compound	symmetry	case	theory	remark	theoretical E_gap [eV]	lab value
C₇H₆ClNO₂	No. 2	at 4.5 GPa	DD-r²SCANH	-	5.66	-
Ca6SiGeO2	P4/mmm	-	HSE	-	0.48	Ca6SiGeO2 (alloy, Pnma): band gap = 0.84 eV (diffuse reflectance)
montroydite (mercuric oxide)	No. 62	-1.6% biaxial strain in the (010) plane	HSE06+D3	-	2.72	unstrained HgO (Pnma): band gap = 2.2 eV
Sn₂HfF₈	No. 12	-1.5% biaxial strain in the (001) plane	HSE	-	5.00	-
NaLiGeTeO₆	No. 146	on the lattice of NaLiTiTeO6	HSE	-	4.74	-
TaMo3Ir2Co2	Fmm2	-	r²SCAN	-	0.00	-
BaInO3	Pm-3m	-	TPSS	-	0.00	-
SnB₂VO₆	No. 148	-1.6% uniaxial strain along [0001]	HSE	doubtful: the k-points may have missed a band edge, or a crossing of bands	2.13	-
Co₃AgAl₄	No. 156	on the lattice of Co3CuAl4	DFT-LDA	-	0.00	-
C₂H₅F₆N₂As	No. 14	-	r²SCAN+D4	-	6.50	-
Mo3TiTe8	C2/m	-	rev-vdW-DF2	-	0.00	-
Ag₆PNbS₈	No. 115	-	HSE	-	2.54	-
HfMo₃Se₂Te₆	No. 156	+1.2% uniaxial strain along [0001]	HSE	-	0.00	-
CaPdP	No. 194	+2% biaxial strain in the (10-10) plane	HSE	-	0.00	-
ordered Pb₂CdTe₂.₅Se₀.₅	No. 12	-	r²SCAN	-	0.21	-
K₄WO₅	No. 79	-	HSE	-	4.76	-